Task: estimate the DFT (LDA) result for rhombohedral ordered Cd₀.₅Zn₀.₅S in No. 160.
Answer: relative energy vs. the P3m1 polymorph -2.52 meV per atom

Q: What does MACE-MPA-0 (machine-learned potential) give for orthorhombic ordered PbHf₀.₅Ti₀.₅O₃ in No. 25 ((001)-plane biaxial strain: +1.6%, cell clamped out of plane)?
A: The strain energy is 6.864 meV per atom and the average in-plane stress (σxx + σyy)/2 (tensile > 0) is 4.746 GPa.

Task: estimate the DFT (r2SCAN) result for trigonal MnCdTe₂ in No. 164 (remark: not the ground state).
Answer: formation energy per atom -0.4 eV per atom

Q: What does DFT (LDA) give for a sheet of InGaSe2 (remark: doubtful)?
A: The ionisation energy is 6.1 eV.

Task: estimate the DFT-PBE result for TiTaSiGe in Pmmm (-1% uniaxial strain along [100]).
Answer: longest Ge–neighbour distance in the first coordination sphere 3.042 Å and average transverse strain 0.379 %

Task: estimate the DFT-PBE result for a sheet of BiSbSe3.
Answer: electron affinity (EA) 5.1 eV

Task: estimate the HSEsol result for a two-dimensional crystal of CdF₂ (uniaxial Δa/a0 = +3.2% at fixed transverse dimensions, with a the shortest lattice vector).
Answer: electron affinity (EA) 4.5 eV

Task: estimate the DFT-PBE result for monoclinic Al₂Sc₃YN₆ in No. 8 (uniaxially strained by -1.5% along [001]).
Answer: orientationally averaged effective hole mass (harmonic average) 0.464 mₑ, strain energy 1.727 meV per atom and uniaxial tensile stress (negative in compression) -3.084 GPa

Task: estimate the DFT-PBE result for rhombohedral VTi₄CN₄ in No. 160 (uniaxially strained by -0.5% along [0001]).
Answer: volume 9 Å3/atom

Q: What does DFT-PBE give for trigonal ScInNP in No. 156 ((0001) plane strained biaxially by +2.25%)?
A: The strain energy is 9.827 meV per atom and the average in-plane stress (σxx + σyy)/2 (tensile > 0) is 3.507 GPa.

Q: What does PET-OMat-S (machine-learned potential) give for tetragonal Co₆FeMn in No. 123 (remark: without LO-TO splitting)?
A: The highest optical phonon frequency at Γ is 276 cm^-1.

Q: What does DFT-PBEsol give for orthorhombic Pd₃Fe in No. 47?
A: The incompressibility is 200 GPa.
Experiment gives Pd3Fe (atomically ordered cubic (Cu3Au type), Pm-3m) a bulk modulus of 188 GPa (single crystal, high-pressure single-crystal neutron diffraction).